First-principles data

At the HSE06@PBE level, lanthanum lead niobium oxide (LaPb₂NbO₆) [Amm2] shows a computed smallest direct gap of 4.201 eV.
At the LDA level, Ga₂CS [P3m1] shows a computed smallest direct gap of 1.409 eV.
According to PBE, InCuO [Pma2] (at 2 GPa) (remark: doubtful: the gap is so narrow that the bands may be crossed or inverted) has a computed smallest direct gap of 0.437 eV.
According to HSE06@PBE, a sheet of CaH2O2 (+3% biaxial strain in its plane) has a computed smallest direct gap of 5.333 eV.
According to PBE, ZrSiO₄ (zirconium silicate) [F4̄3m] has a computed smallest direct gap of 4.888 eV.
According to HSE06@PBE, Pb₂SnO₄ (lead-tin yellow type I) [P4₂/mbc] (at 4 GPa) has a computed smallest direct gap of 3.175 eV.
At the PBE0@PBE level, a 2D sheet of BiSb₅Se₉ shows a computed smallest direct gap of 1.744 eV.
According to PBE, SnSiGe₂O₈ [P1̄] (under biaxial strain of +1% in the (001) plane, other dimensions fixed) has a computed smallest direct gap of 1.259 eV.
According to HSE06, low cristobalite (silica) has a computed smallest direct gap of 7.452 eV. Experimentally, SiO2 (P42/mnm) has an optical gap of 8.75 eV (single crystal, 290 K, optical absorption threshold).
At the r²SCANh level, rhombohedral barium titanate [R3m] shows a computed smallest direct gap of 3.861 eV. Measurements on BaTiO3 (tetragonal, P4mm) find a smallest direct gap of 3.13 eV (single crystal, 298 K, from k^2 extrapolation, optical absorption edge).
According to PBEsol, ordered Ba₀.₂₅Ca₀.₇₅O [C2/m] (under biaxial strain of -2.25% in the (010) plane, other dimensions fixed) has a computed smallest direct gap of 2.884 eV.
According to rev-vdW-DF2, ordered W₀.₂₅Mo₀.₇₅O₂ [P6̄m2] (ε_[11̄00] = +1%, uniaxial) has a computed smallest direct gap of 1.222 eV.
According to PBEsol, SrF2 [Pnma] has a computed smallest direct gap of 7.189 eV.
According to PBE, Ce2TiO6 [P-3m1] has a computed smallest direct gap of 1.295 eV.
According to HSE06@PBE, Y2AlN3 [P-3m1] (at 8 GPa) has a computed smallest direct gap of 2.550 eV.
According to PBEsol, ordered Hf₀.₄Zr₀.₆S₂ [C2/m] has a computed smallest direct gap of 0.531 eV.
At the PBE0@PBE level, Ge₂SiN₄ [P2₁/m] shows a computed smallest direct gap of 5.243 eV.
At the RPBE level, t-hafnium oxide (at 2 GPa) shows a computed smallest direct gap of 4.895 eV. As measured, HfO2 (phase not stated) at ambient pressure has a smallest direct gap of 5.9 eV.
At the HSE06 level, Bi₂Te₂Se [R3̄m] (under biaxial strain of -4.5% in the (0001) plane, other dimensions fixed) shows a computed smallest direct gap of 0.534 eV. As measured, unstrained Bi2Te2Se (kawazulite, rhombohedral tetradymite-type, R-3m) has a band gap of 0.3 eV (single crystal, 295 K, infrared reflectance with Kramers-Kronig analysis).
At the PBEsol level, RuOS [Pmn2₁] (-1.6% equibiaxial strain in (001)) shows a computed smallest direct gap of 1.293 eV.
According to r2SCAN, WMoScCsO₈ [P3m1] has a computed smallest direct gap of 4.222 eV.
According to LDA, Zn4WO7 [F-43m] (+1% biaxial strain in the (111) plane) has a computed smallest direct gap of 2.783 eV.
At the PBE level, Zr₂HfSiO₈ [P4̄m2] shows a computed smallest direct gap of 1.642 eV.
According to HSE06@PBE, a sheet of GeBiSbS4 (+2% biaxial strain in its plane) has a computed smallest direct gap of 1.377 eV.